DFT results

r²SCAN run on ZrScThP2ON (space group R3m, no. 160) finished: volumetric mass density = 6.25 g/cc, E_compound − E_competing phases = 149 meV atom⁻¹, cohesive energy = 6.41 eV/atom
PBEsol+DMFT at 600 K with a fixed double counting, paramagnetic run on Ti2Nb3Fe10Sn5 (space group I4/mmm) finished: DMFT spectral gap in the paramagnetic state = 0.0 eV, mass renormalisation factor within DMFT = 2.30, linear specific-heat coefficient γ (DMFT, per f.u.) = 132.8 mJ/(mol K²), highest DMFT-calculated instantaneous local moment along the quantization axis = 1.87 μB, maximum persistent local magnetic moment along one axis in the paramagnetic state (DMFT) = 0.80 μB
r²SCAN run on SnZrGe (space group Fdd2, no. 43) finished: formation enthalpy = -0.45 eV/atom
r²SCAN run on PtV2O6 (space group P42/mnm) finished: largest atomic magnetic moment = 0.81 μB, net magnetization = 0.00 T, energy change from FM to the most stable non-FM ordering = -6.1 meV per magnetic atom
the RPA on the volume (on r2SCAN's orbitals) run on tetragonal hafnium dioxide finished: V_RPA = 10.91 Å^3/atom; vs measured: HfO2 (P21/c): volume 11.53 Å³/atom (diffraction)
r2SCAN+rVV10 run on ThLaCaB3N6 (space group P-1, no. 2) finished: formation enthalpy = -1.60 eV/atom
r2SCAN+rVV10 run on Sr4PbTe5 (space group I4/m) finished: formation enthalpy = -1.72 eV/atom
r2SCAN+rVV10 run on Ca2SnS4 (space group P-4) finished: G = 21 GPa, tensile modulus = 54 GPa
r²SCAN run on MgIn2Ga (space group P21/m) finished: volumetric mass density = 5.79 g/cc, E_compound − E_competing phases = 27 meV atom⁻¹, cohesive energy = 2.42 eV/atom, DOS(E_F) = 0.35 per eV per atom
r²SCAN run on CaSi2B2O8 (space group P-1, no. 2) finished: volume per atom = 8.3 Å^3/atom; vs measured: CaSi2B2O8 (Pnma): volume 10.46 Å³/atom (diffraction)
r²SCAN run on VTiNd2O6 (space group C2/m, no. 12) finished: volume per atom = 12.0 Å^3/atom
r2SCAN+U+rVV10 run on MnB2O4 (space group Pbcn, no. 60) finished: volume per atom = 10.0 Å^3/atom